Computed values

formula	symmetry	case	method	remark	me* [m0]	measured
ferruccite (sodium fluoroborate)	-	-	PBEsol+U	-	0.62	-
bismuth(III) oxide	No. 227	-	DFT (LDA)	-	0.53	-
B1 N2 Sc1	No. 156	-	DFT-r2SCAN	doubtful	0.92	-
cubic double perovskite Sr₂GaSbO₆	-	-	rSCAN	-	0.22	-
Ca2TiSnO6	P4mm	on the lattice of Pb2TiSnO6	DFT-PBEsol	doubtful	0.71	-
lithium metaborate	No. 14	pressure: 2 GPa	PW91	-	0.63	-
orthorhombic tridymite (silica)	No. 20	+1% strain along the [100] axis, no transverse cell relaxation	DFT-PBE	-	0.56	SiO2 (amorphous): electron mass = 0.5 m_e (film, tunnelling effective mass, thermally grown thin oxide, Fowler-Nordheim tunnelling)
Al1 Bi1 O2 Te1	No. 107	-	DFT-r2SCAN	-	0.29	-
PdSe2	-	sheet	DFT-r2SCAN	-	0.71	-
Al1 Ga1 In1 O6 Sc1	No. 8	+1.6% strain along the [010] axis, no transverse cell relaxation	DFT-PBEsol	-	0.33	-
Al3 As5 Ga3 Sb1	No. 8	-	mBJ	-	0.16	-
β-copper(I) chloride	-	-	GFN1-xTB (tight binding)	-	0.40	CuCl (phase not stated): electron mass = 0.43 m_e (weighted average over directions)
ordered In₀.₅Ga₀.₅P	No. 31	under uniaxial strain of +2% in the [100] direction	DFT-PBEsol	-	0.07	In0.5Ga0.5P (alloy, F-43m): electron mass = 0.092 m_e (film, optically detected cyclotron resonance)
Pb2 Sn1 Te4	No. 40	-	DFT-PBE	doubtful	0.36	-
Sc2GaAl3N6	Cm	-	DFT-PBEsol	-	0.36	-
In1 N8 Sc1 Y6	No. 12	under uniaxial strain of +1.5% in the [100] direction	DFT-r2SCAN	-	0.29	-
H1 Na1 O5 Zr2	No. 8	-	DFT-PBE	-	1.30	-
O6 Si2 Ti1	No. 5	-3% equibiaxial strain in (001)	WC	doubtful	6.75	-
Ge1 Mg2 O6 Si1	No. 146	(0001) in-plane biaxial strain of +1%, no out-of-plane cell relaxation	DFT-r2SCAN	-	0.41	-
3R-CuRhO₂	-	-	DFT-PBEsol	-	0.53	-
Al1 Fe3 O6	No. 146	-	DFT-PBE	doubtful	3.58	-
BaCaZr2O6	P4/mmm	on the lattice of SrCaZr2O6	DFT-PBEsol	-	0.48	-
B6 N5 P1	No. 8	-2.4% equibiaxial strain in (001)	GFN1-xTB (tight binding)	-	1.38	-
cadmium dolomite (MgCdC₂O₆)	-	-	DFT-PBE	-	0.89	-